Computed values

formula, symmetry, system, method, remark, average volume per atom [Å³ per atom], experimental value
O (oxygen), "I4/mmm, no. 139", optimized at 4 GPa from an initial I4/mmm cell, DFT-LDA, -, 8.8, -
Ti5Al, "Cmmm, no. 65", -1.6% isotropic strain within the (001) plane, PET-MAD-S 1.6 (machine-learned potential), -, 16.7, -
SrAuP, "I-4m2, no. 119", -, PET-OMat-S (machine-learned potential), -, 23.7, -
Ru6PtNi2, P-3m1, at 1.5 GPa, r²SCAN+SOC, -, 13.2, -
IrSnTe4, P2/m, P2/m order with 67% unlike pairs, r2SCAN meta-GGA, -, 28.1, -
MnFe3Si4, R3, +1.6% biaxial strain in the (0001) plane, DFT (PBEsol), -, 11.2, -
Ba2TiSnO6, "Fm-3m, no. 225", -, MACE-MPA-0 (machine-learned potential), -, 13.8, -
Heusler Mn2VAl, -, -, r2SCAN meta-GGA, doubtful, 13.9, -
MgGeIn2O5, "P3m1, no. 156", -, rev-vdW-DF2, -, 12.8, -
SrNbAsO2, "P4/mmm, no. 123", -, DFT (PBEsol), -, 17.1, -
YPd4Cu2Cd, "R-3m, no. 166", -, r2SCAN meta-GGA, -, 16.1, -
NbCo6Cu5, "Cmmm, no. 65", -, HSE06 hybrid DFT, doubtful: it relaxed to a cell whose proportions differ from the given one's by over 8%, 12.6, -
Sr2LaTaO6, "C2/m, no. 12", -, r2SCAN meta-GGA, -, 15.2, -
AgInSe2 (silver indium diselenide), "P4_2/m, no. 84", uniaxially strained by -0.5% along [100], DFT (PBEsol), -, 31.8, unstrained AgInSe2 (I-42d): volume 27.27 Å³/atom (diffraction)
Mn5Ga2Ge, "I-4m2, no. 119", -, HSE06 hybrid DFT, not the ground state, 16.5, -
tetragonal rutile stannic oxide, -, uniaxially strained by +1.6% along [110], HSE06 hybrid DFT, -, 12.2, unstrained SnO2 (P42/mnm): volume 11.92 Å³/atom (diffraction)